Calculated properties

Task: estimate the HSE06 result for Ag$_2$Cu$_2$Se$_4$Ti (space group I$\bar{4}$2m) (remark: without LO-TO splitting).
Answer: maximum zone-center phonon frequency (no LO-TO splitting) 330 cm⁻¹

Experiment gives Sb2SeTe2 (R-3m) at ambient pressure a volume of 30.32 Å³/atom (302 K, diffraction).
Task: estimate the r2SCAN+D3(BJ) result for tetradymite-type Sb2SeTe2 (space group R-3m) (at 3 GPa).
Answer: atomic volume 29 Å^3/atom

Task: estimate the SG4 result for Au$_2$GaTi$_3$ (space group P4/mmm).
Answer: density of states within about 0.2 eV of the Fermi energy 1.036 states/eV per atom

Q: What does WC give for F$_2$IK (space group P6$_3$/mmc) (biaxial ε$_∥$ = -1.5%, (10$\bar{1}$0) plane) (remark: without LO-TO splitting)?
A: The maximum zone-center phonon frequency (no LO-TO splitting) is 473 cm⁻¹.